Calculated properties

With r2SCAN+D4, we obtain for ordered Hf₀.₅Zr₀.₅(0001) in R3̄m a work function Φ of 4.40 eV.
With r²SCAN, we obtain for ScAlO3 in P63cm a volume per atom of 10.2 Å³/atom. When ScAlO3 (Pnma) is measured, the volume is 9.30 Å³/atom (293 K, diffraction).
Calculations on Ag3Zn2In in P-3m1 with r2SCAN, from the Fermi surface yield a direction-averaged plasma frequency of 7.59 eV.
Calculations on (SOF3)(BF4) in R3m with r2SCAN+rVV10 yield a magnetic moment per atom of 0.00 Bohr magnetons per atom.
With r2SCANh, we obtain for Zn4TiMo6N12 in P312 a magnetic moment per atom of 0.00 Bohr magnetons per atom.
With r2SCAN+U, we obtain for NaCuMgTiO₄ in P2₁/m a volume per atom of 11.0 Å³/atom.
Calculations on ZnInON in P3m1 with HSE yield a volume per atom of 13.9 Å³/atom.
Calculations on Cs₃InSb₂ in Ibam with HSE yield a computed energy gap of 1.24 eV.
Calculations on Mg₂ThSiN₄ in P3₁21 (temperature: 300) with Boltzmann equation in PET-MAD, on a structure that the potential relaxed and DFT didn't yield a fractional contribution of the wave-like channel to κph at T = 300 K from the BTE using a machine-learning potential (MLP) of 32.29 %, a relative contribution of four-phonon processes to the scattering of heat-carrying modes at 300 K, from the Boltzmann transport equation with a machine-learned potential of 7.4 %, a phonon mean free path at 50% cumulative lattice thermal conductivity at 300 K (BTE, machine-learning potential) of 22.8 nm, a lattice thermal conductivity κa at 300 K (Boltzmann transport, ML potential) of 1.61 W/mK, a κL along b at 300 K (BTE, MLIP) of 1.61 W/mK and a κph ∥ c (300 K, BTE, ML potential) of 2.59 W/mK.
Calculations on WO₃ in P6 (temperature: 300) with Boltzmann equation in the hybrid HSE06 yield a direction-averaged lattice thermal conductivity κ_lat at 300 K from the HSE06 phonon BTE of 5.92 W/mK, a smallest principal value of the lattice thermal conductivity tensor at 300 K (HSE06) of 3.75 W/mK, a κL,max/κL,min (HSE06, 300 K) of 2.7, a HSE06 average phonon linewidth-to-frequency ratio at 300 K of 1.8 % and a relative weight of the Wigner coherence term in κ_lat at 300 K (BTE with the HSE06 hybrid functional) of 9.09 %.
With r²SCAN, we obtain for NaSb in Pnma a volume per atom of 29.2 Å³/atom. In the lab, NaSb (P21/c) shows a volume of 29.80 Å³/atom (diffraction).
With r²SCAN, we obtain for CrTiO₃ in R3̄ a volume per atom of 10.1 Å³/atom.
Calculations on Na₄ScAs in P4/nmm (spin-orbit: if heavy) with r²SCAN yield a ρph(300 K) along the best-conducting direction (r2SCAN, SOC-corrected where applicable) of 9.44 μΩ cm, a resistivity anisotropy ρ_max/ρ_min (r2SCAN, with any spin-orbit correction) of 31.44, an electrical resistivity due to phonon scattering at 77 K in the Ziman approximation, using r2SCAN with any correction for spin-orbit interaction of 2.69 μΩ cm, a phonon-limited TCR at 300 K (r2SCAN, including any SOC correction) of 0.350 % per K, a τ_Drude(300 K) of 24.2 fs and a ħω_p (r²SCAN) of 3.81 eV.
With HSE06, on the structure from r2SCAN+U, we obtain for NiWO₄ in P1̄ an ion-clamped dielectric constant of 4.30.
With r2SCAN+U, we obtain for In₂Mo₂O₇ in I4̄ a magnetic moment per atom of 0.00 Bohr magnetons per atom.
With r²SCAN, we obtain for SnAs₂(100) in Pnnm a work function Φ of 4.65 eV.